DFT results

formula; symmetry; system; functional; computed band gap [eV]; lab value
Sb2Se2Te; R3m, rhombohedral; -1% uniaxial deformation along [0001]; OFR2; 0.43; -
Ca2La4CoNi3; Cm, monoclinic; -; vdW-DF3-opt1; 0.00; -
Ta2Mo3; Fmmm, orthorhombic; -; PBEsol; 0.00; -
Ta2Al3; P4/m; -; HISS+SOC; 0.00; -
RbSrSbCl6; P312, trigonal; in the unit cell of RbCaSbCl6; r²SCAN0; 5.28; -
L1₁-ordered PtCu; -; (11-20) biaxial strain, ε = +4.5%; HSE06; 0.00; -
CaAu2AgZn2; P-3m1, trigonal; (0001) biaxial strain, ε = -2%; HSE06; 0.00; -
cubic antiperovskite Mg3NAs; -; 2.5 GPa; PBEsol0; 3.00; -
Mg2Sc2Ni; I4/mmm, tetragonal; (001) biaxial strain, ε = +2%; HSE06; 0.00; -
ScPtPd2; P4/mmm, tetragonal; 10 GPa; r2SCAN; 0.00; -
Mg2LaBiO6; R-3, rhombohedral; -; r²SCAN+rVV10; 2.53; -
CdGa2S4; I-4; on the lattice of CoGa2S4; HSE06; 3.44; unstrained CdGa2S4 (I-4): band gap 3.44 eV
In3B2As4Sb; R3m, rhombohedral; -; EV93; 0.00; -
KRbH2F4; I422, tetragonal; -; mBEEF; 7.77; -
Na2LiTaS4; P-42m, tetragonal; uniaxial [100] strain of +2%, laterally clamped; TPSSh; 4.03; -
Li2CdSnBr6; R3, rhombohedral; (10-10) biaxial strain, ε = -0.75%; PBEsol; 2.41; -